In3GaS4 in P3m1, on the lattice of In3GaSe4 / PBE+D3(BJ) / hole mass (harmonic mean over directions): 0.477 m_e
Na$_3$AgH$_4$O$_4$ in Cm, #8 / RPBE / electron effective mass: 0.44 m_e
WMoS3Te in P3m1, -3% biaxial strain in the (0001) plane / PET-OMAD-S+D3(BJ) (machine-learned potential) / energy relative to the unstrained cell: 27.99 meV/atom / mean in-plane stress, positive in tension: -8.631 GPa
wurtzite InN in P6$_3$mc, #186 / PET-MAD-S 1.6 (machine-learned potential) / volume: 15.5 Å³/atom [measured: volume = 15.39 Å³/atom (diffraction)]
ZrNBr, 2D form, under an in-plane biaxial strain of -2% / DFT (PBEsol) / electron effective mass: 0.55 m_e
Li$_6$PAs in P-6m2, #187 / PET-OMAD-S (machine-learned potential) / formation energy: -0.71 eV/atom
CsAlO2 in Fd-3m / PET-MAD-S 1.6 (machine-learned potential) / volume: 16.7 Å³/atom [measured: volume = 16.60 Å³/atom (diffraction)]
YLuO$_3$ in P3m1, #156 / hybrid DFT (HSE06) / computed band gap: 5.79 eV
double perovskite Cs2AgInBr6 in Fm-3m, at 1.5 GPa / hybrid DFT (HSE06) / computed smallest direct gap: 1.134 eV [measured: Cs2AgInBr6 (Fm-3m) at ambient pressure: optical gap = 2.36 eV (powder, diffuse reflectance)]
Fe$_4$RhCo$_3$ in P4/mmm, #123, at 3 gigapascals / optB86b-vdW / density of states within about 0.2 eV of the Fermi level: 0.877 states/eV per atom / spin polarisation near the Fermi level: -63.95 % / largest spin moment on one atom: 2.763 μB
AgCuAl$_4$ in P4/mmm, #123 / MACE-MPA-0 (machine-learned potential) / volume: 18.4 Å³/atom
ThGeO$_4$ in I4$_1$/a, #88, (001) biaxial strain, ε = +1.5% / HSE03 / computed band gap: 5.64 eV
Ba2TiMoO6 in Fm-3m, on the lattice of Pb2TiMoO6 / DFT (PBEsol) / computed band gap: 0.00 eV
tetragonal SrZrO3 in I4/mcm, -2% uniaxial strain along [110] / DFT (PBE) (remark: doubtful) / hole mass (harmonic mean over directions): 0.785 m_e
beta-Ge$_3$N$_4$ in P6$_3$/m, #176, uniaxially strained by +3% along [0001], zero transverse strain / DFT (PBE) / electron effective mass: 0.19 m_e
InSc$_2$AlSe$_6$ in R3, #146 / MACE-MPA-0 (machine-learned potential) (remark: without LO-TO splitting) / highest zone-center phonon: 251 cm-1
Nb3MoSe8 in Pmm2 / rev-vdW-DF2 / volume: 21.6 Å³/atom
Sn$_3$SiO$_8$ in Immm, #71 / revPBE / electron effective mass: 0.23 m_e
TaNbC$_2$ in P3m1, #156 / DFT (PBEsol) / lattice constant a: 3.145 Å / lattice constant c: 15.39 Å / density: 11.26 g/cm³ / mean distance to the nearest neighbour: 2.216 Å
cubic GaP, (001) biaxial strain, ε = +2.4% / RPBE+D3 / electron effective mass: 0.10 m_e [measured: unstrained GaP (zincblende, F-43m): electron mass = 0.35 m_e]
Sc$_2$LuAlO$_6$ in P-6m2, #187, at 16 gigapascals / PW91 / computed band gap: 3.46 eV
HfTi$_3$Ge$_2$Si$_6$ in P2, #3 / DFT (PBE) / density of states within about 0.4 eV of the Fermi level: 0.364 states/eV per atom
BaPbHf2O6 in I4mm / PW91 (remark: doubtful: it includes the strain energy of another functional's geometry) / formation energy: -2.96 eV/atom
Cd$_2$Zn$_3$S$_3$Se$_2$ in R3m, #160 / PET-MAD-S 1.6 (machine-learned potential) / shear modulus (Hill average): 23.10 GPa / Young's modulus (Hill average): 61.58 GPa
NbNiGe2Si2 in C2, at 10 GPa / DFT (PBE) / density of states within about 0.2 eV of the Fermi level: 0.653 states/eV per atom
Ba2ZrTiO6 in Fm-3m, +0.8% biaxial strain in the (110) plane / rigid-ion Morse (force field) / energy relative to the unstrained cell: 1.761 meV/atom / mean in-plane stress, positive in tension: 2.543 GPa
KNiTlF$_6$ in Imma, #74 / PBE+U / magnetic moment: 0.00 μB/atom
Fe in Fm-3m, #225 / DFT (PBEsol) / mean distance to the nearest neighbour: 2.410 Å / lattice constant a: 3.408 Å / mean distance from the Fe site to its 12 nearest neighbours: 2.410 Å [measured: a = 3.59 Å (fcc, metastable fcc phase)]
ZrSi5N8 in Pm / AM05 / electron effective mass: 1.09 m_e
WMoO$_6$ in Imma, #74, (001) biaxial strain, ε = +1.5% / DFT (r2SCAN) / lattice constant a: 7.599 Å / lattice constant b: 7.599 Å / lattice constant c: 7.927 Å / density: 5.452 g/cm³ / mean distance to the nearest neighbour: 1.826 Å / shortest distance from W to its first shell of neighbours: 1.745 Å
HfWO$_5$ in Cc, #9 / DFT (PBE) / mean distance from the Hf site to its 6 nearest neighbours: 2.123 Å
InCu$_3$O$_2$ in R-3m, #166, (0001) biaxial strain, ε = -1.6% / PET-OMAD-S (machine-learned potential) / volume: 15.0 Å³/atom